Simulation summary

CdZnSeTe (Pmm2), (001)-plane biaxial strain: +2%; rev-vdW-DF2; elastic strain energy 3.654 meV/atom; average in-plane stress (tensile positive) 0.908 GPa
YSc2N3 (P-3m1); GGA-PBE; density of electronic states g(E) within roughly 0.2 eV on either side of the Fermi level 0.020 states/eV per atom
SrCaTiSnO6 (Pmmm), 2.5 GPa; GLLB-SC (remark: doubtful); conduction-band effective mass 2.26 m0
K2AuBiI6 (Fm-3m); revPBE (remark: doubtful: it includes the strain energy of another functional's geometry); formation energy from the elements -0.83 eV/atom
WC-type NbN (P-6m2); r²SCAN; lowest ω_opt(Γ) (< 0 if imaginary) 520.6 cm^-1
tetragonal WO3 (P4/ncc); r²SCAN (remark: doubtful); cell length c 7.909 Å; mean nearest-neighbor separation 1.830 Å; vs lab value: a = 5.288, c = 7.863 Å (diffraction)
HfZrSi2O8 (C2/m); SevenNet-0 (machine-learned potential); formation energy from the elements -2.94 eV/atom
Mg2GeSiO6 (R3), (0001)-plane biaxial strain: -0.5%; GGA-PBEsol; volume per atom 9.3 A^3/atom
PbO (Pmn21), on the lattice of SnO; rev-vdW-DF2 (remark: doubtful); average nearest-neighbor distance at the 3-coordinate Pb site 2.301 Å
La5Sn3 (P63/mcm), fixed Th5Sn3 cell; r²SCAN (remark: doubtful: the average over energy may be far from the value at the Fermi level itself, and can even change the other way); density of electronic states g(E) within roughly 0.4 eV on either side of the Fermi level 1.040 states/eV per atom
MnS (I-4m2), (001)-plane biaxial strain: -1.5%; GGA-PBEsol; largest on-site spin moment 3.869 μ_B; vs lab value: unstrained MnS (α, Fm-3m): ordered moment 5 μB (for Mn, 4.2 K)
AlBN2 (P3m1); HSE; theoretical Eg 5.35 eV